[PBEsol] monoclinic Ge2 Sn1 Te4 in C2/m, monoclinic, -2.4% biaxial strain parallel to (001): volume per atom = 28.3 Å3/atom
[LDA] CaCoNiGe2 in I-4m2 (remark: doubtful): volume per atom = 15.3 Å3/atom
[PET-OMat-S+D3(BJ) (machine-learned potential)] monoclinic Br in C2/m, monoclinic, at p = 6 GPa: volume per atom = 24.9 Å3/atom [measured: Br (Cmce) at ambient pressure: volume = 31.89 Å³/atom (5 K, diffraction)]
[MACE-MPA-0+D3(BJ) (machine-learned potential)] tetragonal Al4 As3 Sb1 in P-4m2, tetragonal: volume per atom = 24.0 Å3/atom
[r2SCAN] tetragonal Cu12 Nb1 Ti2 in I4/m, tetragonal, at p = 15 GPa: volume per atom = 11.6 Å3/atom
[r2SCAN+rVV10] tetragonal Ni4 Re1 in I4/m, tetragonal: volume per atom = 11.1 Å3/atom
[r2SCAN+D3(BJ)] trigonal F2 O3 S2 Sn1 in P3121, trigonal: volume per atom = 15.2 Å3/atom
[PET-OMAD-S (machine-learned potential)] orthorhombic Ge3 S4 Sn1 in Pmmm, orthorhombic: volume per atom = 20.2 Å3/atom
[HSE06] trigonal B1 In1 P1 Sb1 in P3m1, trigonal: volume per atom = 21.6 Å3/atom
[r2SCAN+D3(BJ)] monoclinic F8 I1 O2 Sb1 in P21/c, monoclinic (remark: doubtful): volume per atom = 13.7 Å3/atom [measured: volume = 14.60 Å³/atom (diffraction)]
[CHGNet 0.3.0 (machine-learned potential)] monoclinic Ta2 W5 in C2/m, monoclinic: volume per atom = 16.7 Å3/atom
[PBEsol] Zr2ScRh3 in Immm: volume per atom = 17.2 Å3/atom
[PBEsol] tetragonal Al1 Au1 Cu2 in P4/mmm, tetragonal: volume per atom = 13.5 Å3/atom
[r2SCAN+rVV10] orthorhombic C2H2N2Se in Pnma, orthorhombic: volume per atom = 15.0 Å3/atom
[r2SCAN] tetragonal As2 Ce1 Pd1 in P4/nmm, tetragonal: volume per atom = 20.0 Å3/atom
[r2SCAN] tetragonal S1 Se3 Sn5 Te1 in I4mm, tetragonal: volume per atom = 28.3 Å3/atom
[r2SCAN] tetragonal P2 W1 in I4/mcm, tetragonal: volume per atom = 14.6 Å3/atom [measured: P2 W1 (Cmc21): volume = 14.64 Å³/atom (diffraction)]
[PBEsol] tetragonal Cd1 Hg1 Se2 in P4/mmm, tetragonal: volume per atom = 22.7 Å3/atom
[r2SCAN] Ba2CaCu2Tl2O8 in I4/mmm, +1.6% uniaxial strain along [100]: volume per atom = 14.9 Å3/atom [measured: unstrained Ba2CaCu2Tl2O8 (I4/mmm): volume = 14.52 Å³/atom (diffraction)]
[PBEsol] La4RuMn3 in Pmm2: volume per atom = 22.8 Å3/atom
[MACE-MPA-0 (machine-learned potential)] cubic Fe3 Si1 in Fm-3m, cubic: volume per atom = 11.2 Å3/atom [measured: volume = 11.34 Å³/atom (diffraction)]
[r2SCAN] SrCaAgMg in Pm: volume per atom = 32.7 Å3/atom
[PBEsol] tetragonal Al3 Co4 Ti1 in I4/mmm, tetragonal, at p = 6 GPa: volume per atom = 11.3 Å3/atom
[PBEsol] trigonal I1 O6 Pt1 Rb1 in P312, trigonal: volume per atom = 16.5 Å3/atom
[r2SCAN] triclinic Al1 Ga1 Li2 S1 Se3 in P1, triclinic: volume per atom = 22.3 Å3/atom
[PBEsol] monoclinic Ga3 Ir2 Mg2 in C2/m, monoclinic: volume per atom = 16.8 Å3/atom
[HSE06] K2NiF4-type Ca2GeO4 in I4/mmm, -1.5% biaxial strain in the (001) plane: volume per atom = 11.4 Å3/atom [measured: unstrained Ca2GeO4 (Pnma): volume = 14.46 Å³/atom (295 K, diffraction)]
[PBEsol] Pu2Rh2In in P4/mbm: volume per atom = 20.2 Å3/atom
[HSE06+D3(BJ)] triclinic C16H20S2 in P-1, triclinic, at p = 4 GPa: volume per atom = 7.6 Å3/atom
[r2SCAN+D3(BJ)] triclinic C4H6N4O3Se2 in P-1, triclinic, -1.6% biaxial strain parallel to (100): volume per atom = 10.9 Å3/atom
[r2SCAN] trigonal Br2 Fr3 H1 in P-3m1, trigonal: volume per atom = 46.3 Å3/atom
[GFN1-xTB (tight binding)] Ti2Se3 in R-3m, +1% uniaxial strain along [11-20]: volume per atom = 20.1 Å3/atom